[r²SCAN] C9Mo2Nb9 (#2): shear modulus = 164 GPa, Young's modulus = 401 GPa
[r²SCAN+U] GeMg2MnO6 (#146): bulk modulus = 203 GPa
[HSE] Cs6ZrTeF8 (Fm-3m): theoretical least direct gap = 2.63 eV
[r²SCAN+rVV10] TlIn7N8 (P3m1): formation energy = -0.03 eV/atom
[r²SCAN+rVV10] Ba2O4Zr (#62): net magnetic moment = 0.00 μB/atom
[r²SCAN] BeP2Si (#115), H_i defect: binding energy of one added H atom = -1.89 eV, volume that one added H atom takes up = 6.6 Å³, change of the cell's net moment with one H atom added = 0.00 μB
[r²SCAN] Ba4Sm2Cu5SbO14 (P4/mbm), (100) surface (remark: 4f levels left out): ionization energy = 4.99 eV
[r²SCAN] Ca2Pt (#62): density = 5.86 g/cm³, energy above competing phases = 12 meV/atom, cohesive energy = 4.09 eV/atom, states at Fermi level = 0.32 per eV per atom
[r²SCAN] C4Hf2NbTi (#10), (111) surface plane: work function = 3.76 eV
[r²SCAN+rVV10] Ba6RuPo2 (Fm-3m), (110) surface: work function = 2.43 eV
[r²SCAN] Hf3Sn2B3 (P-6m2): volume = 15.3 Å³/atom
[r²SCAN+rVV10] Cd2Zn5Cl12 (P1): density = 3.47 g/cm³, energy above competing phases = 34 meV/atom, cohesive energy = 2.73 eV/atom
[RPBE] Pt3Te7 (#147), (0001) surface plane: adsorption energy of O by RPBE = 1.51 eV
[r²SCAN] MoO3 (#176): formation energy = -2.02 eV/atom; vs measured: MoO3 (Pnma): formation enthalpy -770 kJ/mol (298 K)
[r²SCAN] KNaO6Ta2 (#146): net magnetic moment = 0.00 μB/atom
[r²SCAN+rVV10] O15P4Sb2 (#147): formation energy = -2.02 eV/atom
[r²SCAN] NiPd2Si3 (#62): formation energy = -0.49 eV/atom
[r²SCAN] O2Zr (#60): formation energy = -3.70 eV/atom; vs measured: O2Zr (baddeleyite, P21/c): formation enthalpy -1100.6 kJ/mol
[r²SCAN+rVV10] LaLi5NaSb3 (#160): net magnetic moment = 0.00 μB/atom
[r²SCAN] Be2CuGaTe4 (#82), (100) surface plane: surface energy = 0.72 J/m2
[r²SCAN+rVV10] CrInNbO7 (#148): formation energy = -2.13 eV/atom
[r²SCAN] NbN (P-62m): volume = 11.5 Å³/atom; vs measured: NbN (Fm-3m): volume 10.52 Å³/atom (diffraction)
[r²SCAN+rVV10] FKXe34 (#187), (11-21) surface plane: surface energy = 0.06 J/m2
[HSE] BaO4Zn3 (#152): theoretical band gap = 3.10 eV
[r²SCAN+rVV10] BeK2O4Ti (#82): density = 2.98 g/cm³, cohesive energy = 5.48 eV/atom
[r²SCAN] CsTi2Ir8Sb2 (P4/mmm): formation energy = -0.61 eV/atom
[r²SCAN] C8PdSb8Zr12 (#166): formation energy = -0.79 eV/atom
[r²SCAN] As2Ca4Cs2Si (#164): density = 3.03 g/cm³, cohesive energy = 3.04 eV/atom
[HSE] B3O9Sr3Y (#148): theoretical band gap = 6.26 eV
[r²SCAN] Ga3Mg3NaTe8 (#81): net magnetic moment = 0.00 μB/atom
[a learned potential, on a structure that the potential relaxed and DFT didn't] BeCa7La16O48Sn8 (#1): volume by a learned potential, on a structure that it relaxed and DFT didn't = 14.07 Å³ per atom, formation energy by a learned potential, on a structure that it relaxed and DFT didn't = -3.166 eV per atom, energy above rivals by a learned potential, on a structure that it relaxed and DFT didn't = 46 meV per atom
[r²SCAN+U+rVV10] Cu2O3 (#43): shear modulus = 56 GPa, Young's modulus = 147 GPa